DFT results

crystal & space group & functional & result & experiment \\
\hline
SrAg$_{2}$InAl & Imm2 & r2SCAN & bare conduction-electron plasma energy E$_{p}$ 5.22 eV; unscreened plasma energy (minimum over polarisation directions) 4.84 eV; energy of the lowest-lying plasmon 10.74 eV; plasmonic quality factor −ε$_{1}$/ε$_{2}$ at 633 nm 0.64; solar absorptance of an opaque sample 33 %; daylight transmittance of a 10 nm film 26 % & - \\
Cu$_{3}$ZrSe$_{4}$ & Amm2 & r2SCAN & lightness in the CIE L*a*b* color space 69; CIELAB a* -3; CIELAB b* 10; C* 10 & - \\
Rb$_{3}$YbF$_{6}$ & P2$_{1}$/c & HSE06 & calculated VBM–CBM gap 6.79 eV & - \\
L12 VRh$_{3}$ & - & r2SCAN & ε$_{2}$ at 3 eV excluding the intraband (Drude) term 23; ε$_{2}$ at 5 eV excluding the intraband (Drude) term 6.0 & - \\
Ba$_{2}$Pd$_{4}$ZnGa$_{3}$ & P-4m2 & r2SCAN & calculated VBM–CBM gap 0.00 eV & - \\
C$_{8}$H$_{4}$Br$_{6}$ & C2/c & r2SCAN+rVV10 & volume per atom 17.0 Å³ per atom & volume = 17.36 Å³/atom (103 K, diffraction) \\
CrPd$_{3}$Au$_{2}$ & Cmmm & r2SCAN & magnitude of m$_{s}$(Cr) with SOC 3.53 μ_B & - \\
RbCrGe$_{2}$Cl$_{8}$ & P-3 & HSE06 & largest absolute integrated magnetization in any Cr atomic sphere 2.75 μ_B & - \\